Computed values

Compound	Symmetry	experiment	Functional	Remark	Formation energy [eV/atom]
Ni4Sn3Sb	Cm	-	PBEsol	-	-0.33
InAsO$_4$	C222$_1$	InAsO4 (phase not stated): formation enthalpy -233.8 kcal/mol (298 K)	r²SCAN	-	-1.51
Ba3SiO	Pm-3m	-	revTPSS	-	-1.27
Hf$_3$Ir$_5$	Pbam	-	PBEsol	-	-0.83
NaSrHfNbO$_6$	F$\bar{4}$3m	-	LDA	doubtful: it includes the strain energy of another functional's geometry	-3.28
MgRePd$_6$	I4mm	-	PBEsol	-	-0.17
fluorite-type PtAl2	Fm-3m	formation enthalpy -252 kJ/mol (quoted from the de Boer and Pretorius compilations)	r²SCAN	-	-0.98
MgNb$_2$S$_4$	Pnnm	-	SCAN	doubtful: it includes the strain energy of another functional's geometry	-1.47
UPt$_2$Al$_3$	P6/mmm	-	r²SCAN	not the ground state; doubtful	-0.94
B$_7$Bi$_3$As$_2$Sb$_2$	R3m	-	HSE06	doubtful: it includes the strain energy of another functional's geometry	0.48
LaZr$_2$Ir$_2$	I4/mmm	-	PET-OMat-S (machine-learned potential)	-	-0.79
Ag2CuSiS2Se2	C2	-	PET-MAD-S 1.6 (machine-learned potential)	-	-0.36
BaV$_2$PbO$_6$	P4/mmm	-	WC	doubtful: it includes the strain energy of another functional's geometry	-2.59
AlGeP	P3m1	-	OFR2	doubtful: it includes the strain energy of another functional's geometry	-0.39
Sn$_5$Se$_5$S	Cm	-	PET-OMAD-S (machine-learned potential)	-	-0.42
MnFe$_5$Ga$_4$	P4/mmm	-	HSE06	doubtful: it includes the strain energy of another functional's geometry	0.37